Formula, Symmetry, System, Theory, Remark, Result, experimental value
BeMg2Te3, Cmc21, -, TASK, -, absorption edge at α = 10 μm⁻¹ 5.015 eV; optical reflectivity at a wavelength of 589 nm 14.32 %; index of refraction at 589 nm 2.218; imaginary part of the refractive index at 589 nm 0.000; imaginary part of the refractive index at 193 nm 2.206, -
Ag2HgSnS2Se2, C2, -, PET-OMat-S (machine-learned potential), -, isotropic aggregate V_S 1.569 km s⁻¹; elastic Debye temperature θ_D 174.8 K, -
RhSn, P213, under an applied pressure of 4.5 GPa, DFT (r2SCAN), -, a-axis length 5.116 angstrom; mass density 10.99 g/cm^3; nearest-neighbor distance averaged over all atoms 2.683 angstrom; minimum first-shell distance around Sn 2.683 angstrom; maximum first-shell bond length around tin 3.172 angstrom; (V − V_0)/V_0 -2.543 %, "RhSn (FeSi type (B20), P213) at ambient pressure: a = 5.12 Å"
SnPbGe2, Pmc21, -, DFT (r2SCAN), -, V/N 30.2 Å³/atom, -
WV4, I4/m, "+2% biaxial strain in the (001) plane, other dimensions held", DFT (r2SCAN), -, density of states within about 0.2 eV of the Fermi energy 1.401 states/eV per atom; strain-induced change in total energy 15.96 meV per atom; mean biaxial stress (tension positive) 8.884 GPa, -
Hg3S2Te, P63mc, -, hybrid DFT (HSE06), -, calculated band gap 0.00 eV, -
Co5AuAgIn5, Cm, -, DFT (PBEsol), -, V/N 17.3 Å³/atom, -
CuAuNiSn2, P3m1, -, AM05, -, calculated band gap 0.00 eV, -
2H-MoSSe, -, -, r²SCAN+rVV10, -, V/N 19.0 Å³/atom, -
MgTiNi4, F-43m, -, DFT (PBEsol), -, Hill-averaged Poisson ratio 0.292; longitudinal wave speed c_L in a polycrystal 6.419 km s⁻¹; isotropic aggregate V_S 3.478 km s⁻¹; elastic Debye temperature θ_D 501.0 K, -
C24H12Cl4N4O2S8, P-1, under an applied pressure of 3 GPa, rVV10, -, calculated band gap 0.00 eV, -
Ca2TiO3F2, P4/nmm, on the lattice of Sr2TiO3F2, PBEsol0, -, calculated direct band gap 5.273 eV, -
MoWO6, P4mm, -, DFT (r2SCAN), -, formation enthalpy -2.19 eV/atom, -
YbScRh2Te2, P-4m2, -1% biaxial strain in the (001) plane, r²SCAN-L, -, density of states within about 0.2 eV of the Fermi energy 0.559 states/eV per atom; strain-induced change in total energy 2.518 meV per atom; mean biaxial stress (tension positive) -1.713 GPa, -
Zr3Bi2Sn, Cmcm, -, hybrid DFT (HSE06), -, K_0 87 GPa, -
Na2MgI4, Cmmm, -, hybrid DFT (HSE06), -, calculated band gap 4.43 eV, -
BaNiO3, P63mc, +2% biaxial strain in the (10-10) plane, PET-OMat-S (machine-learned potential), doubtful, strain-induced change in total energy 5.793 meV per atom; mean biaxial stress (tension positive) 3.107 GPa, -
ζ-FeZn13, -, (001) plane strained biaxially by -1.2%, PET-OMat-S (machine-learned potential), -, strain-induced change in total energy 1.760 meV per atom; mean biaxial stress (tension positive) -1.616 GPa, -
Cs3PSeS2, Cc, -, DD-RSH-CAM, -, calculated band gap 4.00 eV, -
YInRu2O7, Imma, -, DFT (PBEsol), not the ground state, magnetic moment 0.19 μ_B/atom, -
Fe2Se3, R-3, -, DFT (PBEsol), doubtful, density of states within about 0.2 eV of the Fermi energy 1.122 states/eV per atom; spin polarisation near the Fermi level -25.47 %, -
Hg2PbSiAs4, I-42m, -, optB88-vdW, -, density of states within about 0.2 eV of the Fermi energy 0.246 states/eV per atom, -
Sn2SeTe, -, "sheet, +1% biaxial strain in its plane", SevenNet-0 (machine-learned potential), -, strain-induced change in total energy 1.199 meV per atom; average in-plane stress (tensile positive) 0.374 N/m, -
1T-TaS2, -, -, r²SCAN+rVV10, -, V/N 19.5 Å³/atom, TaS2 (Fmm2): volume = 35.06 Å³/atom (diffraction)
Fe5Ni6Sn, C2/m, -, MACE-MPA-0 (machine-learned potential), -, shear modulus (VRH average) 69.46 GPa; Young's modulus (Voigt–Reuss–Hill average) 182.7 GPa; Hill-averaged Poisson ratio 0.315; longitudinal wave speed c_L in a polycrystal 5.467 km s⁻¹; isotropic aggregate V_S 2.840 km s⁻¹; elastic Debye temperature θ_D 412.7 K, -
GaB3N2P2, Pm, -, RPA@r²SCAN, doubtful: it includes the strain energy of another functional's geometry, formation enthalpy -0.18 eV/atom, -
SrAu2GeO4, I222, -1% uniaxial deformation along [010], PET-MAD-S 1.6 (machine-learned potential), -, strain-induced change in total energy 0.611 meV per atom; σ_uniaxial (tensile > 0) -1.163 GPa, -
ZnCoCr3AlSe8, R3m, -, DFT (r2SCAN), not the ground state, max. atomic spin moment m_s 3.162 μB, -
MnCu4ZnAlGa, P4/mmm, -, DFT (PBEsol), -, lowest Γ-point phonon frequency excluding acoustic modes (imaginary reported as negative) 128.7 cm^-1, -
ThNF, R-3m, -, DFT (r2SCAN), -, K_0 147 GPa, -
V5W2Cr, I4/mmm, -, DFT (r2SCAN), -, density of states within about 0.2 eV of the Fermi energy 1.098 states/eV per atom, -
Zr4N2O5, I4cm, -, WC, -, calculated direct band gap 2.436 eV, -